Simulation summary

crystal	space group	method	remark	result	observed
langbeinite (sulfate of potash magnesia)	-	DFT (r2SCAN)	-	calculated minimum direct energy gap 6.56 eV	-
NaZn2ScS4 (sodium zinc scandium sulfide)	P3m1, No. 156	hybrid DFT (HSE06)	-	calculated minimum direct energy gap 3.54 eV	-
Ge2 In1 Na1 O6	C2/c, No. 15	DFT (r2SCAN)	-	bulk modulus B0 86 GPa	-
Rb4Na2Zn2O5 (rubidium sodium zinc oxide)	C2/m, No. 12	r2SCAN+rVV10	-	magnetic moment 0.0 μ_B/atom	-
MgTaCO	P4/nmm	r2SCAN+rVV10	-	formation energy per atom -1.7 eV/atom	-
zircon-type lutetium(III) phosphate	I41/amd, No. 141	r2SCAN+rVV10	-	formation energy per atom -3.3 eV/atom	formation enthalpy = -1956 kJ/mol (powder, 298.15 K, oxide-melt solution calorimetry)
Ga2 Mg2 S3 Se2	P-3m1, No. 164	r2SCAN+rVV10	or more	hole effective mass in the heaviest direction 50 m_0	-
Sc-Mg-In compound Sc3Mg2In	P-3m1, No. 164	DFT (r2SCAN)	-	average volume per atom 23 Å³ per atom	-